DFT results

MgGeSb2 (space group Pna21, orthorhombic), (001) in-plane biaxial strain of -1% by PBEsol -> lattice constant a 7.529 Å, lattice constant b 8.922 Å, lattice constant c 7.342 Å, density 4.585 g/cm³, mean distance to the nearest neighbour 2.665 Å, shortest distance from Ge to its first shell of neighbours 2.622 Å
MnSiN2 (space group Pna21) by r2SCAN -> hole mass (harmonic mean over directions) 1.350 m_e, largest spin moment on one atom 4.265 μB
Cu3TeS3Cl (space group R3m, rhombohedral), (10-10) in-plane biaxial strain of -0.8% by PBE -> energy relative to the unstrained cell 0.890 meV/atom, mean in-plane stress, positive in tension -0.754 GPa
PbGeSi4N8 (space group F-43m, cubic) by PBEsol -> lowest optical phonon at the zone centre (negative if imaginary) 167.0 cm⁻¹, mean electronic relative permittivity 6.740, long-wavelength refractive index (mean over directions) 2.596, birefringence (extraordinary less ordinary index) 0.000
ordered Hf0.5Ti0.5Si0.5Ge0.5O4 (space group Imm2, orthorhombic) by PBEsol -> volume 10.0 Å³/atom
Nb4Ta2C3 (space group C2/m, monoclinic), C2/m ordered phase, 44% dissimilar pairs by r2SCAN (remark: doubtful: it includes the strain energy of another functional's geometry) -> energy relative to the C2/m order with 50% unlike pairs -0.102 meV/atom
Zn4InGaO7 (space group P63/mmc), +2.4% biaxial strain in the (0001) plane by MACE-MPA-0 (machine-learned potential) -> volume 12.7 Å³/atom
Al2GaP3 (space group I-4m2, tetragonal) by PBE -> lattice constant a 3.895 Å, lattice constant c 16.51 Å, density 2.873 g/cm³, mean distance to the nearest neighbour 2.382 Å
AlGa5P4As2 (space group Cm, monoclinic) by PBE+D3(BJ) (remark: doubtful: it includes the strain energy of another functional's geometry) -> formation energy -0.38 eV/atom
ZnCoAsBr (space group R3m, rhombohedral), (0001) in-plane biaxial strain of -2.4% by PBEsol -> density of states within about 0.2 eV of the Fermi level 0.321 states/eV per atom, mean Fermi velocity 3.415 10⁵ m/s, energy relative to the unstrained cell 7.090 meV/atom, mean in-plane stress, positive in tension -2.471 GPa
Sb2S3 (antimony sulfide) (space group R-3m, rhombohedral), (0001) in-plane biaxial strain of -1.2% by PET-OMat-S+D3(BJ) (machine-learned potential) (remark: without LO-TO splitting) -> highest zone-center phonon frequency 294 cm-1
ScGa3B4O12 (space group R32) by MACE-MPA-0 (machine-learned potential) -> bulk modulus 173 GPa
Nb2SC (space group Imm2) by PBEsol -> lattice constant a 3.039 Å, lattice constant b 3.157 Å, lattice constant c 10.99 Å, density 7.237 g/cm³, mean distance to the nearest neighbour 2.325 Å
ordered TiSi0.625Ge0.375 (space group Pm, monoclinic), [010] axis strained uniaxially by +1% by PBE -> calculated band gap 0.00 eV
In2CaC2 (space group P2/m, monoclinic) by MACE-MPA-0 (machine-learned potential) -> volume 18.8 Å³/atom
ordered Cs0.5K0.5HF2 (space group I422, tetragonal), (001) in-plane biaxial strain of +1.6% by GLLB-SC -> calculated smallest direct gap 12.11 eV
CrBa2Si2O8 (space group Pba2, orthorhombic) by r2SCAN -> net magnetic moment 0.15 μB/atom
SnHfCd2O6 (space group I4/m, tetragonal) by PBE -> lattice constant a 5.677 Å, lattice constant c 8.037 Å, density 7.925 g/cm³, mean distance to the nearest neighbour 2.131 Å
fluorite-type nickel disilicide by PBE -> volume 13.5 Å³/atom; vs measured: volume = 13.17 Å³/atom (diffraction)
Ni6La6As17 (space group I-43m, cubic) by PBE -> volume 20.9 Å³/atom
GeSi2O6 (space group C222, orthorhombic), (100)-plane biaxial strain: +2%, cell clamped out of plane by rigid-ion Morse (force field) -> energy relative to the unstrained cell 10.56 meV/atom, mean in-plane stress, positive in tension 5.497 GPa
CdAgYEr (space group F-43m, cubic) by PET-OMat-S (machine-learned potential) (remark: without LO-TO splitting) -> highest zone-center phonon frequency 132 cm-1
Zr3Ge3N8 (space group R3), +0.8% biaxial strain in the (0001) plane by WC -> calculated smallest direct gap 1.141 eV
GeAl2SnO6 (space group R3) by PBE -> mean electron effective mass 0.68 m_e
ordered SnS1.5Se0.5 (space group P3m1, trigonal), P = 1.5 GPa by PBE (remark: doubtful) -> density of states within about 0.2 eV of the Fermi level 0.212 states/eV per atom
CSi3 (space group P-4m2) by LDA -> volume 14.3 Å³/atom
Al5B2P7 (space group Imm2, orthorhombic), (001) in-plane biaxial strain of +3% by PET-OMat-S+D3(BJ) (machine-learned potential) -> energy relative to the unstrained cell 15.67 meV/atom, mean in-plane stress, positive in tension 4.604 GPa
AlBiSe3 (space group R-3c, rhombohedral) by PET-MAD-S 1.6 (machine-learned potential) -> volume 23.8 Å³/atom
NaBiTi2O6 (bismuth sodium titanate) (space group P4mm, tetragonal) by MACE-MPA-0 (machine-learned potential) (remark: doubtful: it relaxed to a cell whose proportions differ from the given one's by over 8%) -> energy relative to the C2/m structure -14.27 meV/atom
ordered Sn0.5Si0.5O2 (space group Pmma, orthorhombic) by PBE0@PBE -> calculated band gap 5.01 eV
CO2 (carbon dioxide) (space group P6422, hexagonal) by PET-OMAD-S (machine-learned potential) -> volume 8.1 Å³/atom; vs measured: CO2 (Pa-3): volume = 14.82 Å³/atom (150 K, diffraction)
Al3Co (space group R-3m, rhombohedral) by PBEsol -> density of states within about 0.2 eV of the Fermi level 0.501 states/eV per atom, mean Fermi velocity 5.013 10⁵ m/s, spin polarisation near the Fermi level -20.07 %, largest spin moment on one atom 0.501 μB